Calculated properties

| Crystal | Space group | System | observed | Method | V/N [Å³ per atom] |
|---|---|---|---|---|---|
| Hf6ZrN7 | C2/m | - | - | DFT (PBE) | 11.7 |
| MgMn6Ga3As3 | P-6m2 | +2.4% biaxial strain in the (0001) plane | - | DFT (PBE) | 15.1 |
| tetragonal La2CoIn5Ga5 | I-4m2 | - | - | PET-OMat-S (machine-learned potential) | 23.9 |
| cubic BaSnO3 | Pm-3m | started as Pmmm | volume 13.87 Å³/atom (diffraction) | MACE-MPA-0+D3(BJ) (machine-learned potential) | 14.4 |
| monoclinic InP3O9 | Cc | biaxially strained by +1.6% in the (001) plane | unstrained InP3O9 (Cc): volume 13.12 Å³/atom (diffraction) | SevenNet-0 (machine-learned potential) | 14.2 |
| hexagonal MgGdGa | P-62m | - | - | r2SCAN meta-GGA | 23.0 |
| monoclinic Pt5Pd3Si8 | Pm | at 4.5 GPa | - | PET-OMat-S (machine-learned potential) | 14.9 |
| orthorhombic Ga2Al3N4As | Imm2 | - | - | MACE-MPA-0 (machine-learned potential) | 13.1 |
| monoclinic Co10Pd5Ni | Pm | ε_[001] = +2%, uniaxial | - | EAM (force field) | 12.5 |
| trigonal AlB5N5P | P3m1 | at 2 GPa | - | PBE+D3(BJ) | 9.4 |
| monoclinic CdSnO2 | P21/m | - | - | vdW-DF-cx | 17.3 |
| monoclinic Si2GeO6 | C2 | - | - | DFT (PBE) | 13.6 |
| WRu | P4/mmm | - | - | DFT (PBE) | 15.0 |
| alpha′-CoFe | - | - | volume 11.66 Å³/atom (diffraction) | DFT (PBEsol) | 11.0 |
| ZnTe | - | biaxially strained by +1.5% in the (001) plane | unstrained ZnTe (F-43m): volume 28.08 Å³/atom (diffraction) | MACE-MPA-0 (machine-learned potential) | 30.2 |
| orthorhombic PdAuSn8 | C222 | - | - | r2SCAN meta-GGA | 24.8 |